First-principles data

At the MACE-MPA-0 (machine-learned potential) level, Co$_2$Cu$_5$Al in R$\bar{3}$m (+1.5% [0001] uniaxial strain) shows a mean atomic volume of 12.2 A^3/atom.
At the HSE06 hybrid DFT level, cubic bismuth stannate (-1% [110] uniaxial strain) shows a photon energy at which the absorption coefficient reaches 10 μm⁻¹ of 4.738 eV, a 589 nm reflectivity of 15.28 %, an index of refraction at 589 nm of 2.283, a 589 nm extinction coefficient of 0.000, an index of refraction at 193 nm of 2.765 and a 193 nm extinction coefficient of 1.409.
At the r2SCAN meta-GGA level, B2 plutonium monotelluride shows a D(E) averaged from about 0.2 eV below to about 0.2 eV above E$_F$ of 0.897 states/eV per atom, a ⟨v$_F$⟩ of 2.058 10⁵ m/s, a spin polarization P close to the Fermi level of 99.61 %, a polycrystalline shear modulus in the Voigt-Reuss-Hill approximation of 31.93 GPa, a VRH Young's modulus of 81.64 GPa and an elastic stiffness constant C$_{11}$ of 97.45 GPa.
According to PET-MAD-S 1.6 (machine-learned potential), B2PN in I-42d has a mean atomic volume of 8.6 A^3/atom.
According to r2SCAN meta-GGA, Cu$_2$HPSe$_4$ in P1 has a mean atomic volume of 19.8 A^3/atom.
According to evGW0@r²SCAN, Mg$_3$CdBeSeTe$_4$ in Cm has a theoretical energy gap of 2.82 eV.
According to SevenNet-l3i5 (machine-learned potential), NbWAl$_2$Rh$_2$ in Imm2 has an incompressibility of 225 GPa.
According to HSEsol, monoclinic Gd2AgPtAl8Ge4 in C2/m has a net spin moment of 0.89 Bohr magnetons per atom.
At the HSE06 hybrid DFT level, ZrW2SeS5 in Cm shows a theoretical energy gap of 0.00 eV.
According to r2SCAN meta-GGA, La$_3$TiAl$_2$O$_9$ in P$\bar{3}$m1 (-3% biaxial strain parallel to (11$\bar{2}$0)) has a net spin moment of 0.06 Bohr magnetons per atom.
According to HSE06 hybrid DFT, Ti2ZrMoS8 in P2/m has a theoretical energy gap of 0.00 eV.
According to BLYP, Pb2MgZnS4 in Pmmm (remark: doubtful: it includes the strain energy of another functional's geometry) has a ΔH$_f$ of -0.61 eV per atom.
According to r2SCAN meta-GGA, cubic La2MnAlSe6 in Fm-3m, No. 225 has a ΔH$_f$ of -1.31 eV per atom.
According to r²SCAN+rVV10, InCuBi$_2$O$_2$S$_2$ in P$\bar{4}$m2 has a D(E) averaged from about 0.2 eV below to about 0.2 eV above E$_F$ of 0.229 states/eV per atom.
According to AM05, VSi in P2$_1$3 has a ΔH$_f$ of -0.56 eV per atom.
At the SOGGA level, PuOs$_2$ in Fd$\bar{3}$m shows a mean atomic volume of 17.1 A^3/atom. Experiment gives it a volume of 17.79 Å³/atom (diffraction).
At the r2SCAN meta-GGA level, SrCoNiP$_2$ in F222 (ordered variant in F222) shows a theoretical energy gap of 0.00 eV.
At the DFT (PBEsol) level, P$_2$O$_3$ (phosphorus trioxide) in Cmc2$_1$ shows a theoretical minimum vertical band gap of 3.845 eV.
According to DFT-LDA, Ta$_3$Nb$_2$WC$_6$ in P3m1 has a theoretical energy gap of 0.00 eV.
At the r2SCAN meta-GGA level, Cu3PtZn in C2/c shows a ΔH$_f$ of -0.20 eV per atom.
At the HSE06 hybrid DFT level, CsBiTe$_2$ in R3m shows a ΔH$_f$ of -0.68 eV per atom.
According to r2SCAN meta-GGA, MnP-type WP in Pnma has a cell parameter a of 5.738 Å, a length of lattice vector b of 3.267 Å, a length of lattice vector c of 6.206 Å, a ρ$_{calc}$ of 12.26 g/cc and a mean nearest-neighbour (NN) spacing of 2.461 Å. When it is measured, a = 5.717, b = 3.238, c = 6.219 Å (diffraction, on the paper's own axes) and the density is 12.3 g/cm³ (MnP-type).
According to r2SCAN meta-GGA, WO3 in P-421m (+4.5% shear strain between [110] and [001]) has a m$_e$* of 0.37 mₑ. Experiment gives unstrained WO3 (P21/c) an electron mass of 0.9 m_e (298 K, approximate value).
At the SevenNet-0 (machine-learned potential) level, Sn4C3O in Cmmm (remark: doubtful: it relaxed to a cell whose proportions differ from the given one's by over 8%) shows an incompressibility of 104 GPa.
According to DFT-LDA, C$_3$I$_3$N$_3$ in R$\bar{3}$c (at 4.5 GPa) has a mean atomic volume of 16.8 A^3/atom.
At the HSE06 hybrid DFT level, Fe$_3$Co$_4$Si in I4/mmm shows a theoretical energy gap of 0.00 eV.
According to PET-OMAD-S (machine-learned potential), ordered Pd$_2$Al$_{1.5}$Ga$_{1.5}$ in Pm (Pm site ordering, fraction of unlike pairs = 61%) has an elastic-constant Debye temperature T$_D$ of 351.8 K.
According to r2SCAN meta-GGA, HfZrMo$_4$O$_{16}$ in C2 (+1% biaxial strain parallel to (001)) has a theoretical minimum vertical band gap of 3.353 eV.
According to WC, Pb$_2$ScBiO$_6$ in R$\bar{3}$ (remark: doubtful: it includes the strain energy of another functional's geometry) has a ΔH$_f$ of -1.64 eV per atom.
According to r2SCAN meta-GGA, NaCaLuH$_6$ in P$\bar{6}$ (biaxially strained by +1.6% in the (11$\bar{2}$0) plane, cell otherwise fixed) has a m$_e$* of 1.04 mₑ.
According to BLYP, Rb$_2$CsRhF$_6$ in Fm$\bar{3}$m (remark: doubtful: it includes the strain energy of another functional's geometry) has a ΔH$_f$ of -2.52 eV per atom.
At the mTASK level, Li$_3$NpS$_4$ in Fmmm shows a net spin moment of 0.25 Bohr magnetons per atom.